Within PBEsol, Ca2SrAl2As4 (space group C2/m) is found to have an atomic volume of 24.1 A^3/atom.

Y2Ni3InGe4 (space group P-4m2) was studied in PBEsol, where its atomic volume equals 16.8 A^3/atom.

Mg2Pt4B (space group Cmmm) (-1% biaxial strain in the (001) plane) was studied in r2SCAN, where its atomic volume equals 14.7 A^3/atom.

6R-TaS2 (space group R3m) was studied in r²SCAN+D3(BJ), where its atomic volume equals 19.2 A^3/atom. Measurements on TaS2 (Fmm2) find a volume of 35.06 Å³/atom (diffraction).